Computed values

crystal	symmetry	system	theory	remark	highest-frequency Γ mode without LO–TO splitting [cm^-1]	measured
HgIn2Se4	I-4	-0.75% biaxial strain in the (001) plane	PET-MAD-S 1.6 (machine-learned potential)	without LO-TO splitting	215	-
tetragonal B₂PN	P4̄m2, no. 115	-	PET-OMAD-S (machine-learned potential)	without LO-TO splitting	908	-
monoclinic Mg₃Zn₃N₄	P2/m, no. 10	-	PET-OMat-S (machine-learned potential)	without LO-TO splitting	677	-
monoclinic PtHfS₄	P2/m, no. 10	-2.4% (100) biaxial strain	SevenNet-0+D3(BJ) (machine-learned potential)	without LO-TO splitting	346	-
tetragonal Zn₂HgMgTe₄	P4̄m2, no. 115	uniaxial strain ε = -2.25% along [100]	DFT (PBE)	without LO-TO splitting	275	-
spinel CdAl2S4	Fd-3m	-	SevenNet-0+D3(BJ) (machine-learned potential)	without LO-TO splitting	418	CdAl2S4 (I-4): highest zone-centre phonon 447 cm⁻¹ (at room temperature, by Raman scattering, on a single crystal)
marcasite FeTe₂	Pnnm, no. 58	uniaxial strain ε = -2% along [010]	PET-OMat-S (machine-learned potential)	without LO-TO splitting	273	-
MoAlN2	P4/mmm	-	PET-OMAD-S (machine-learned potential)	without LO-TO splitting	567	-
trigonal AlGa₃P₄	P3m1, no. 156	-	MACE-MPA-0 (machine-learned potential)	without LO-TO splitting	421	-
tetragonal RbN₂	I4/mmm, no. 139	lattice parameters set to CsN₂ values	DFT (PBEsol)	without LO-TO splitting	1937	-
stibiocolumbite (SbNbO₄)	-	+1% (001) biaxial strain	DFT (PBEsol)	without LO-TO splitting	878	-
Te-I	-	+1.5% (112̄0) biaxial strain	PBE+D3(BJ)	without LO-TO splitting	125	unstrained Te (trigonal, P3121): highest zone-centre phonon 140 cm⁻¹ (300 K, Raman scattering)